Crystal & Symmetry & Case & expt. & Functional & Computed band gap [eV] \\
\hline
Zr3Ag5(110) surface & P4/mmm & 11.8 Å film & - & DFT-HSE06 & 0.00 \\
K2Sr2Ge2O7 & P-3 & - & - & DFT-HSE06 & 4.45 \\
La2Pd2SiAs(11-20) surface & P-6m2 & 4.3 Å film & - & DFT-HSE06 & 0.00 \\
Ga3AlP3Sb(11-20) surface & R3m & 6.0 Å film & - & sX-LDA & 0.50 \\
Ni2Cu(110) surface & C2/c & 10.7 Å film & - & DFT-HSE06 & 0.00 \\
silver aluminium diselenide(101) surface & P42/m & 4.3 Å film & bulk AgAlSe2 (I-42d): band gap 2.55 eV & DFT-PBEsol & 2.01 \\
LiNbO3-type magnesium titanium trioxide(11-20) surface & - & 10.1 Å film & bulk MgTiO3 (R-3): band gap 3.7 eV (298 K) & HISS & 5.33 \\
dinickel boride(111) surface & Fm-3m & 8.3 Å film & bulk Ni2B (I4/mcm): band gap 0 eV (metallic, no gap) & DFT (LDA) & 0.00 \\
Ir3Co & Imm2 & (100) surface, 5.4 Å film & - & DFT-HSE06 & 0.00 \\
Co2GaAl & - & slab cut parallel to the (110) plane, about 8 Å thick & - & DFT-PBEsol & 0.00 \\
HfZrS2Se2 & Cm & sheet, 2 layers & - & HSE06+D3 & 1.44 \\
palladium(0001) surface & R-3m & 4.5 Å film & bulk Pd (phase not stated): band gap 0 eV (a metal, no gap) & HSEsol & 0.00 \\
strontium tin oxide(11-20) surface & R-3c & 11.5 Å film & bulk SrSnO3 (Pnma): band gap 4.1 eV & DFT-HSE06 & 2.94 \\
SrMg2InSn & I4mm & - & - & DFT-HSE06 & 0.00 \\
Hf3TiIn2Al2 & I4mm & - & - & DFT (LDA) & 0.00 \\
FrLiHgSe2 & I-4m2 & - & - & HSE03 & 1.49 \\